Simulation summary

silver; PBEsol; highest zone-centre vibration of the computed cell 175.0 cm⁻¹; Poisson's ratio (Hill average) 0.364; longitudinal speed of sound in a polycrystal 3.920 km/s; transverse speed of sound in a polycrystal 1.812 km/s; elastic Debye temperature 238.0 K; vs measured: Poisson's ratio = 0.367 (fcc), longitudinal speed of sound = 3.71 km/s (polycrystal), transverse speed of sound = 1.59 km/s (from measured elastic properties), Debye temperature = 215 K (fcc, 298 K)